Calculated properties

| Crystal | Symmetry | Theory | Formation energy [eV/atom] | experiment |
|---|---|---|---|---|
| SrCd2Sb2 | P-3m1 | vdW-DF-cx | -0.51 | - |
| orthorhombic La₄FeSb₂Se₁₀ | #57 | DFT-LDA | -1.29 | - |
| 6H-B phase of Ba₃NiSb₂O₉ | - | r2SCAN+U | -2.34 | - |
| Na3MoO4Cl | P4/nmm | optB86b-vdW | -2.16 | - |
| rhombohedral Bi₂MnTe₄ | #166 | SCAN | -0.22 | - |
| LBO (LiB₃O₅) | #33 | r2SCAN+D3 | -2.60 | formation enthalpy -1113.7 kcal/mol for Li2B6O10 (polycrystal, 298 K, solution calorimetry) |
| Nowotny–Juza LiCdP | - | rVV10 | -0.47 | - |
| Hf₂SnC MAX phase | - | r2SCAN+D4 | -0.85 | - |
| half-Heusler TiCoSb | #216 | DFT (PBE) | -0.65 | - |
| CsCl-type ScIr | - | PBE+D3 | -1.06 | formation enthalpy -179.4 kJ/mol, or -0.9297 eV/atom (powder, direct synthesis calorimetry) |
| xenotime HoPO₄ | - | r2SCANh | -3.36 | formation enthalpy -1972 kJ/mol (powder, 298.15 K, oxide-melt solution calorimetry) |
| monoclinic Na₆Si₃OS₈ | #14 | revPBE+D3 | -1.27 | - |
| tetragonal Rh₂TiSn | #139 | r2SCAN+D3 | -0.82 | - |
| monoclinic PbCrO₄ | - | r2SCAN meta-GGA | -1.77 | formation enthalpy -930.9 kJ/mol, or -1.608 eV/atom (298.15 K) |
| monoclinic Li₂In₂GeSe₆ | #9 | vdW-DF3-opt2 | -0.67 | - |
| YRh2 | Fd-3m | RPBE | -0.73 | formation enthalpy -196.2 kJ/mol (powder, direct synthesis calorimetry at 1473 K) |